In experiments on Ta2C (P-3m1), the volume is 13.77 Å³/atom (293 K, diffraction).
Task: estimate the HSE06 hybrid DFT result for α-Ta2C (P-3m1).
Answer: volume per atom 13.7 Å^3/atom

Task: estimate the r2SCAN meta-GGA result for AlPt (R-3m) (on the lattice of PtCu).
Answer: mean distance to the closest neighbouring atom 2.650 Å and avg. NN distance at the Al site (12 neighbors) 2.683 Å

Task: estimate the r2SCAN meta-GGA result for AlIn5Sb3As3 (P3m1).
Answer: bulk modulus B 51 GPa

Task: estimate the PET-OMAD-S (machine-learned potential) result for WTi3CN2 (Imm2).
Answer: ΔHf -1.25 eV per atom

Task: estimate the HSE06+D3 result for C3H3IN2O3 (P2_1/m).
Answer: density 2.493 g/cm^3, mean distance to the closest neighbouring atom 1.287 Å, unit cell dimension a 7.003 Å, b-axis length 6.704 Å, lattice parameter c 7.209 Å and ∠(a, c) of the conventional cell 107.7 deg

Task: estimate the PET-OMat-S (machine-learned potential) result for cesium iodate (CsIO3) (R3m) (-0.8% biaxial strain in the (0001) plane) (remark: without LO-TO splitting).
Answer: highest phonon wavenumber at q = 0 (without LO–TO splitting) 738 cm^-1

Q: What does HSE12 give for Al4PbBaSe4Te4 (C222)?
A: The computed direct band gap is 3.025 eV and the median of the optical transition energies is 5.712 eV.

Task: estimate the OFR2 result for BiSnIn (Pnma) (+1.5% biaxial strain in the (010) plane).
Answer: density of electronic states g(E) within roughly 0.4 eV on either side of the Fermi level 0.563 states/eV per atom

Q: What does r2SCAN+D4 give for SbTeSe3 (P21/m) (at 4.5 GPa)?
A: The reflectivity R(λ = 589 nm) is 53.47 %, the real refractive index (589 nm) is 4.546, the k (589 nm) is 2.885, the real refractive index (193 nm) is 0.962 and the k (193 nm) is 1.766.

Task: estimate the r2SCAN meta-GGA result for AlMoV2 (P4_2/mmc) (-1% uniaxial strain along [110]).
Answer: volume per atom 14.2 Å^3/atom

Q: What does MACE-MPA-0 (machine-learned potential) give for GaCo4Mg3 (P4/mmm)?
A: The C44 is 79.77 GPa, the Hill-averaged Poisson ratio is 0.310, the vL (polycrystal) is 5.181 km/s, the transverse elastic wave velocity in the polycrystal is 2.719 km/s and the Debye characteristic temperature from elastic data is 379.8 K.

Q: What does BEEF-vdW give for CrKCs2BrCl5 (I4mm)?
A: The largest local spin magnetic moment μ_spin is 2.927 Bohr magnetons.